Pd4Ac3 (space group R-3, No. 148); r2SCAN meta-GGA; volume 25.8 Å³/atom
La2YSi6N11 (space group P4bm); r2SCAN meta-GGA; volume 12.3 Å³/atom
TlBiO2 (space group Cm); rev-vdW-DF2; volume 18.7 Å³/atom
MnCs3O3 (space group P21/c, No. 14); r2SCAN+U; volume 23.6 Å³/atom
Ti2CH2 (space group P3m1, No. 156); optB86b-vdW; volume 8.1 Å³/atom
MoTe2 (space group P-3m1, No. 164); vdW-DF3-opt2; volume 25.1 Å³/atom; vs experiment: MoTe2 (P63/mmc): volume 24.96 Å³/atom (diffraction)
CuSeO3 (space group Pbca, No. 61); r2SCAN+U; volume 12.9 Å³/atom; vs experiment: CuSeO3 (P-1): volume 13.20 Å³/atom (diffraction)
Re2Nb3N4 (space group P63/mmc, No. 194); r2SCAN meta-GGA; volume 11.0 Å³/atom